| compound | symmetry | case | functional | remark | result | observed |
|---|---|---|---|---|---|---|
| HgTe | F-43m | -4.5% biaxial strain in the (001) plane | MACE-MPA-0 (machine-learned potential) | - | volume 35.7 Å³ per atom | unstrained HgTe (F-43m): volume 33.85 Å³/atom (diffraction) |
| Na2ThP2 | P-3m1 | +1.5% uniaxial strain along [0001] | LDA+SOC | - | energy relative to the unstrained cell 0.775 meV/atom; uniaxial stress, positive in tension 0.782 GPa | - |
| ordered Sr0.5Ca0.5NiC | Fmmm | - | BLYP | - | density of states within about 0.4 eV of the Fermi level 0.480 states/eV per atom; highest zone-centre vibration of the computed cell 760.3 cm⁻¹ | - |
| Ti3Pd5 | P4/mmm | +0.8% biaxial strain in the (110) plane | r2SCAN meta-GGA | - | lattice constant a 3.278 Å; lattice constant c 11.54 Å; density 9.049 g/cm³; mean distance to the nearest neighbour 2.654 Å; shortest distance from Ti to its first shell of neighbours 2.600 Å; longest distance from Ti to its first shell of neighbours 3.278 Å | unstrained Ti3Pd5 (tetragonal tP8, P4/mmm): a = 3.263, c = 11.436 Å |
| ZrPtSi | F-43m | - | PET-OMat-S (machine-learned potential) | - | formation energy -1.03 eV per atom | - |
| CrAu5 | P4/mmm | - | MACE-MPA-0 (machine-learned potential) | not the ground state | elastic constant C44 40.56 GPa; Poisson's ratio (Hill average) 0.419; longitudinal speed of sound in a polycrystal 3.109 km/s; transverse speed of sound in a polycrystal 1.157 km/s; elastic Debye temperature 149.8 K | - |
| AlCrO2Cl2 | Pmm2 | - | r2SCAN+rVV10 | doubtful: it includes the strain energy of another functional's geometry | formation energy -2.37 eV per atom | - |
| ordered Sn0.125Ge0.125Si0.75 | Cm | - | r2SCAN+SOC | - | calculated band gap 0.42 eV | - |
| BeSe | P4/nmm | -1% uniaxial strain along [100] | HISS | - | calculated band gap 3.89 eV | unstrained BeSe (F-43m): band gap 4.0 eV |
| Co8N | Fm-3m | +1.5% shear strain between [001] and [110] | DFT (PBEsol) | without LO-TO splitting | highest zone-center phonon frequency 612 cm⁻¹ | - |
| NS2O | P-1 | - | PBEsol+D3 | doubtful: it includes the strain energy of another functional's geometry | formation energy -0.21 eV per atom | - |
| Pt4Sn | I4/m | - | TM | - | formation energy -0.29 eV per atom | - |